KAlPCl7 (R3) by PBE => D_calc 1.49 g/cm³, energy relative to competing phases 36 meV per atom, E_coh per atom 3.13 eV/atom
hexagonal VLi₃O₄ (P6₃mc, no. 186) by HSE06 => theoretical Eg 5.78 eV; vs lab value: VLi3O4 (Pmn21): optical gap 3.87 eV (single crystal, UV-visible transmission edge)
tetragonal PtO₂ (I4/m, no. 87) by r2SCAN+rVV10 => D_calc 9.48 g/cm³, energy relative to competing phases 92 meV per atom, E_coh per atom 4.52 eV/atom; vs lab value: PtO2 (P-3m1): density 10.2 g/cm³
monoclinic Pt₃CoO₄ (C2/m, no. 12) by r2SCAN+U => K0 182 GPa
Na2CuPd2O4 (Cm) by r2SCAN => ΔEf -0.99 eV/atom
LuCdAl (P-6m2) by r2SCAN => net magnetic moment μ 0.00 μB/atom
monoclinic Mn₂I₃Cl (C2, no. 5) by r2SCAN+U => theoretical smallest direct band-gap energy Eg,dir 3.88 eV
HfZrO2 (P-6) by r2SCAN => ΔEf -2.86 eV/atom
triclinic FeSiO₃ (P1̄, no. 2) by r2SCAN+U => ΔEf -2.37 eV/atom; vs lab value: FeSiO3 (phase not stated): formation enthalpy -276 kcal/mol (298 K)
monoclinic NaF·3H₂O (Cm, no. 8) by r2SCAN+rVV10 => D_calc 1.82 g/cm³, E_coh per atom 3.62 eV/atom
tetragonal Zn₂Rh₂La (I4/mmm, no. 139) by PBE => D_calc 8.36 g/cm³, energy relative to competing phases 21 meV per atom, E_coh per atom 4.11 eV/atom, density of states at the Fermi level 0.37 per eV per atom
monoclinic Cu₂Ni₆O₉H₂ (C2/m, no. 12) by r2SCAN+rVV10 => cell volume per atom 8.7 Å³/atom